First-principles data

Ca2Mg(PO4)2 (P21/c)
functional: r²SCAN
volume: 12.2 Å³/atom

ZnFeSi2O6 (C2/c)
functional: r2SCAN+rVV10
volume: 11.0 Å³/atom

AgCd2InS4 (I-42m)
functional: r²SCAN
volume: 25.0 Å³/atom

Zr6ON5 (C2/m)
functional: r²SCAN
volume: 12.1 Å³/atom

Y3TaO7 (C2221)
functional: r²SCAN
volume: 13.3 Å³/atom
expt.: volume 13.17 Å³/atom (diffraction)

BaMn2As2 (I4/mmm)
functional: r²SCAN
volume: 23.4 Å³/atom

Ba2Si5N8 (Pmn21)
functional: r²SCAN
volume: 12.6 Å³/atom

ordered Mg0.75Hg0.25O (Pmn21)
functional: HSE
volume: 13.0 Å³/atom